Calculated properties

Formula	Space group	Case	expt.	Theory	Remark	Result
Sr2PbHf3O9	No. 123	-	-	DFT (LDA)	-	computed lowest direct bandgap 3.075 eV
ordered W0.5Mo0.5S2	No. 6	(001) plane strained biaxially by +1.5%	unstrained W0.5Mo0.5S2 (alloy, P63/mmc): smallest direct gap = 1.86 eV (300 K, A exciton transition energy, exciton binding not added)	GW (G0W0@PBEsol)	-	computed lowest direct bandgap 2.059 eV
TaHfC2	R-3m	on the lattice of TaNbC2	-	DFT (PBEsol)	-	computed E_g 0.00 eV
PbCl2	-	2D slab, biaxial in-plane strain ε = +4.5%	-	hybrid DFT (HSE06)	-	ionisation energy 7.85 eV
TlCu4Se3	P4/mmm	-3% uniaxial strain along [001], other dimensions held	-	DFT (PBE)	-	computed E_g 0.00 eV
CuPt-ordered Ga0.5Al0.5As	No. 160	-	-	GW (G0W0@PBE)	-	computed lowest direct bandgap 1.474 eV
Na2CaNI	P4/mmm	-	-	DFT (PBE)	-	enthalpy of formation -0.61 eV per atom
SrCaFeNbO6	No. 216	under an applied pressure of 20 GPa	-	DFT (PBEsol)	-	DOS near E_F (about ±0.2 eV) 0.339 states/eV per atom; spin polarisation near the Fermi level -99.99 %; max. atomic spin moment m_s 0.914 μB
ordered Sn0.1Si0.4Ge0.5	No. 119	(001) plane strained biaxially by -1.2%	-	DFT (PBEsol)	-	computed lowest direct bandgap 0.184 eV
Cd2ZnS3	Imm2	at 3 GPa	-	Stillinger-Weber (force field)	-	volume per atom 22.1 Å³/atom
Ba2TiSi2O8	No. 100	(001) plane strained biaxially by +1.5%	-	DFT (PBE)	doubtful	CBM effective mass 3.16 m0
ordered SrZr0.5Ti0.5O3	No. 123	-	-	DFT (PBE)	doubtful	harmonic mean of the directional hole effective masses 1.325 m0
RuBr3	P63/mcm	-	-	r2SCAN+rVV10	-	DOS near E_F (about ±0.2 eV) 0.701 states/eV per atom
B2 MnNi	-	(110) plane strained biaxially by +1.2%	-	DFT (PBE)	not the ground state	mass per unit volume 7.658 g/cc; mean nearest-neighbor separation 2.502 angstrom; shortest Ni–neighbor distance in the first coordination shell 2.502 angstrom; longest Ni bond length in the first coordination shell 2.538 angstrom; ε_⊥ (normal to the (110) plane) -0.947 %
BiCoO2S	No. 99	-	-	DFT (PBEsol)	doubtful	DOS near E_F (about ±0.2 eV) 0.743 states/eV per atom
cubic SrTiO3	-	-	electron mass = 1.8 mₑ (roughly, a density-of-states mass, at light doping, below 9 K, from the electronic specific heat, on Nb-doped single crystals)	vdW-DF	-	CBM effective mass 0.61 m0
Sr2MnNiO6	No. 123	-	-	HSEsol	-	max. atomic spin moment m_s 2.717 μB
rock-salt VN	No. 225	-	-	DFT (PBEsol)	-	DOS near E_F (about ±0.2 eV) 0.824 states/eV per atom
ordered Ta0.5Nb0.5AsO5	No. 6	-	-	DFT (r2SCAN)	doubtful: the result may have an error that comes from the set-up or the analysis	average first-shell bond length around the As site 1.822 angstrom
ordered CdSe0.5Te0.5	No. 166	-	-	DFT (PBE)	-	volume per atom 26.0 Å³/atom
AuAgGa2	No. 225	-	-	MS2	doubtful: it includes the strain energy of another functional's geometry	enthalpy of formation -0.03 eV per atom
2H-CuAlO2	P63/mmc	-	-	DFT (PBE)	-	computed E_g 2.00 eV
Hf2GeSiO8	I-4	+3% uniaxial strain along [100], other dimensions held	-	DFT (PBEsol)	-	harmonic mean of the directional hole effective masses 1.331 m0; applied uniaxial stress (σ > 0 for tension) 12.22 GPa
Sc2GaN3	No. 123	at the lattice parameters of Sc2AlN3	-	PET-MAD-S 1.6 (machine-learned potential)	-	Voigt–Reuss–Hill shear modulus 168.0 GPa; E_VRH 408.6 GPa; c11 473.3 GPa; c12 95.16 GPa; c13 142.6 GPa; c33 450.1 GPa